DFT results

We ran HSE06 on RuBeGe (ruthenium beryllium germanide) (space group I4mm, #107) and found that its calculated band gap is 0.3 eV. When Cs2KCuSiTe4 (space group P212121, #19) (spin-paired calculation) is calculated with HSE06, the calculated band gap is 2.2 eV. When In4Te7Se3 (space group Pm, #6) is calculated with G0W0 with spin-orbit coupling, the calculated band gap is 1.6 eV. When Ba2RuC18H18Cl6 (space group P-3, #147) is calculated with HSE06, the calculated band gap is 3.3 eV. When Co2Al4O9 (cobalt aluminum oxide) (space group P-3c1, #165) is calculated with evGW0, the calculated band gap is 4.0 eV. When Cu2ZnSnSeS3 (space group P1, #1) is calculated with HSE06, the calculated band gap is 1.3 eV. When BaPbLa2Ga2O8 (space group P2/m) is calculated with r2SCAN, the calculated band gap is 2.9 eV. When RbKBaYSe3I (space group P21/m, #11) is calculated with HSE06, the calculated band gap is 2.9 eV. We ran r2SCAN on Mg2B2O5 (space group P-1) and found that its calculated band gap is 6.0 eV. When La2SnS5 (lanthanum tin sulfide) (space group Pbam, #55) is calculated with HSE06, the calculated band gap is 0.6 eV. When MnF2 (space group Pbcn) is calculated with HSE06, the calculated band gap is 4.9 eV. As measured, MnF2 (phase not stated) has a band gap of 9.9 eV (polymorph uncertain). We ran r2SCAN on hexagonal BaAl2O4 (space group P63) and found that its calculated band gap is 4.8 eV. Measurements on BaAl2O4 (P63) find an optical gap of 6.5 eV (roughly, at 10 K, by ultraviolet excitation spectroscopy, on a powder).